Task: estimate the r²SCAN+D3(BJ)-ATM result for C14H16N2O6 (space group P-1, No. 2) (at p = 8 GPa).
Answer: volume 6.8 Å³/atom
When C14H16N2O6 (P-1) at ambient pressure is measured, the volume is 9.51 Å³/atom (298 K, diffraction).

Q: What does DFT-HSE06 give for CaPb4Te5 (space group I4/m, No. 87)?
A: The volume is 34.3 Å³/atom.

Q: What does BEEF-vdW give for ScAuLiAl (space group F-43m, No. 216)?
A: The Poisson's ratio (Hill average) is 0.246, the longitudinal speed of sound in a polycrystal is 4.826 km/s, the transverse speed of sound in a polycrystal is 2.799 km/s and the elastic Debye temperature is 361.0 K.

Q: What does DFT-r2SCAN give for Tl2TeO2F4 (space group I4/m)?
A: The volume is 18.4 Å³/atom.

Task: estimate the EAM (force field) result for TaW4Mo4 (space group I4/mmm, No. 139).
Answer: bulk modulus 273 GPa

Task: estimate the DFT-r2SCAN result for NbRu5CuAl5 (space group I-4m2).
Answer: density 8.074 g/cm³, mean distance to the nearest neighbour 2.577 Å, lattice constant a 4.268 Å, lattice constant c 17.99 Å and mean distance from the Cu site to its 14 nearest neighbours 2.773 Å

Task: estimate the HSEsol result for Ti4Pt2Si3Ge (space group Amm2).
Answer: calculated band gap 0.00 eV

Q: What does DFT-PBEsol give for BAl2Sb2As (space group P3m1)?
A: The lowest optical phonon at the zone centre (negative if imaginary) is 31.29 cm⁻¹.

Q: What does DFT-HSE06 give for aluminum nitride (AlN) (space group Fm-3m, No. 225) (uniaxially strained by +1.5% along [001])?
A: The density is 4.128 g/cm³, the mean distance to the nearest neighbour is 2.007 Å, the shortest distance from Al to its first shell of neighbours is 2.007 Å, the longest distance from Al to its first shell of neighbours is 2.046 Å and the mean transverse strain is -0.401 %.
As measured, unstrained AlN (2H, P63mc) has a density of 3.26 g/cm³.

Q: What does DFT-HSE06 give for InGaPAs (space group Pmm2) (+1.6% biaxial strain in the (001) plane)?
A: The lattice constant a is 4.140 Å, the lattice constant b is 4.148 Å, the lattice constant c is 17.19 Å, the density is 4.901 g/cm³, the mean distance to the nearest neighbour is 2.484 Å and the shortest distance from In to its first shell of neighbours is 2.553 Å.

Task: estimate the DFT-r2SCAN result for LiSr2RuO6 (space group I4/m).
Answer: density of states within about 0.2 eV of the Fermi level 0.370 states/eV per atom, spin polarisation near the Fermi level 93.96 %, shear modulus (Hill average) 38.25 GPa, Young's modulus (Hill average) 101.8 GPa, elastic constant C11 179.8 GPa and elastic constant C12 48.56 GPa

Task: estimate the WC+SOC result for LuPd4 (space group I4/m).
Answer: density of states within about 0.2 eV of the Fermi level 0.436 states/eV per atom

Q: What does DFT-PBEsol give for NiAs-type magnesium telluride (space group P6_3/mmc, No. 194) (under uniaxial strain of +2% in the [11-20] direction, other dimensions fixed)?
A: The hole mass (harmonic mean over directions) is 0.280 m_e, the energy relative to the unstrained cell is 2.476 meV/atom and the uniaxial stress, positive in tension is 1.526 GPa.

Q: What does DFT (LDA) give for silicon dioxide (SiO2) (space group Ama2, No. 40) (at p = 16 GPa)?
A: The calculated smallest direct gap is 6.468 eV.
In experiments on SiO2 (P42/mnm) at ambient pressure, the optical gap is 8.75 eV (single crystal, 290 K, optical absorption threshold).

Task: estimate the DFT-r2SCAN result for CaIn2Bi2 (space group P63/mmc).
Answer: bulk modulus 36 GPa

Q: What does DFT-PBEsol give for Ga2Se2Te (space group I4_1md, No. 109)?
A: The hole mass (harmonic mean over directions) is 0.372 m_e.